DFT results

In experiments on BN (hexagonal (layered), P63/mmc), the smallest direct gap is 6.42 eV (film, 300 K, photocurrent excitation spectroscopy). According to HSE06 hybrid DFT, c-boron nitride has a calculated minimum direct band gap of 10.60 eV.
According to r2SCAN meta-GGA, Cs4TlF5 (space group C2/m, #12) has a calculated minimum direct band gap of 4.946 eV.